DFT results

DFT-PBE predicts that hexagonal ZrTiInN in P-6m2, No. 187 has a lattice parameter a of 3.193 angstrom, a unit cell dimension c of 14.59 angstrom, a ρ of 6.907 g/cc, a mean nearest-neighbour distance of 2.396 angstrom, a shortest N–neighbor distance in the first coordination shell of 2.117 angstrom and a longest center-to-vertex distance in the N coordination polyhedron of 2.274 angstrom. vdW-DF-C09 gives L11 NiCu a near-Fermi-level density of states (DOS, window half-width ≈ 0.2 eV) of 0.866 states/eV per atom and an average v_F of 3.460 10⁵ m/s. PBE+D3(BJ) predicts that TiPI in P3m1 (on the lattice of ZrPI) has a theoretical minimum direct energy gap of 0.997 eV. WC predicts that KSnO3 in P4mm (+5.4% shear strain between [100] and [001]) has a near-Fermi-level density of states (DOS, window half-width ≈ 0.2 eV) of 0.971 states/eV per atom. DFT-PBEsol predicts that orthorhombic ScBa2Ni3O7 in Pmmm, No. 47 (pressurized to 8 GPa) has a net magnetic moment μ of 0.11 μB per atom. DFT (r2SCAN) gives tetragonal Ti2Mo2CN in I-4m2, No. 119 (ε_biax = -1.2% in the (100) plane) a near-Fermi-level density of states (DOS, window half-width ≈ 0.2 eV) of 0.775 states/eV per atom, an E_strain of 3.621 meV/atom and an avg. in-plane stress (+ = tension) of -3.933 GPa. DFT-PBE predicts that tetragonal Li4NbO4 in I4/m, No. 87 (pressurized to 16 GPa) has a volume of 9.5 Å³ per atom. TPSS gives orthorhombic WTiO4 in Cmmm, No. 65 (ε_biax = +3% in the (010) plane) a near-Fermi-level density of states (DOS, window half-width ≈ 0.2 eV) of 0.677 states/eV per atom. rVV10 predicts that trigonal Ge2SeCTe5 in P3m1, No. 156 has a heat of formation of 0.46 eV/atom. Experiment gives unstrained TiS2 (C6 (CdI2 type), P-3m1) an optical gap of 0.7 eV (298 K, near-stoichiometric, slightly Ti-rich). DFT (r2SCAN) predicts that TiS2 in P-3m1 (on the lattice of SnS2) has a theoretical band gap E_g of 0.43 eV. PET-OMAD-S (machine-learned potential) predicts that monoclinic GaAl5As6 in Pm, No. 6 has a volume of 22.9 Å³ per atom. PET-OMat-S (machine-learned potential) gives trigonal Hg6S5Te in P3m1, No. 156 a bulk modulus of 45 GPa. rigid-ion Morse (force field) predicts that orthorhombic ordered Mg0.4Zn0.6O in Imm2, No. 44 (-2% uniaxial deformation along [100]) has a volume of 11.8 Å³ per atom. DFT-PBEsol gives cubic Lu4Bi3P in Pm-3m, No. 221 (with the lattice vectors of Lu4Sb3P) a bulk modulus of 85 GPa. DFT-PBEsol gives rhombohedral AgMn4O8 in R-3m, No. 166 a largest atomic spin magnetic moment of 2.607 μ_B. PET-OMat-S (machine-learned potential) gives V2NP in R-3m (remark: without LO-TO splitting) a top zone-centre optical mode of 602 1/cm. r2SCAN+rVV10 predicts that orthorhombic AuNi2 in Immm, No. 71 has a theoretical band gap E_g of 0.00 eV. PET-OMAD-S (machine-learned potential) predicts that Al4GaP4Sb in Cm (-4.5% biaxial strain in the (001) plane) has a volume of 20.8 Å³ per atom. Measurements on Y2O3 (Ia-3) find a static permittivity of 15 (approximate value). PBE+D3(BJ)-ATM predicts that hexagonal yttrium oxide in P-3m1, No. 164 has a static k value of 20.2. Measurements on unstrained Li2TiF6 (P42/mnm) find a volume of 10.64 Å³/atom (diffraction). SevenNet-l3i5 (machine-learned potential) predicts that trirutile lithium hexafluorotitanate (-1.5% uniaxial deformation along [100]) has a volume of 11.1 Å³ per atom. DFT-PBE gives Li2ZnCdP2 in P-4m2 (+2% uniaxial strain along [100]) (remark: without LO-TO splitting) a top zone-centre optical mode of 364 1/cm. DFT-PBEsol gives Pb2HfTiO6 in R3m a heat of formation of -2.51 eV/atom. r2SCAN+rVV10 gives In2Ga2SeTe3 in Fmm2 (+3% biaxial strain in the (100) plane) a hole eff. mass (directional harmonic avg.) of 0.426 mₑ. DFT-PBEsol predicts that double perovskite strontium magnesium tungstate in I4/m, No. 87 (biaxially strained by +2% in the (001) plane, cell otherwise fixed) has an E_strain of 8.530 meV/atom and an avg. in-plane stress (+ = tension) of 5.643 GPa.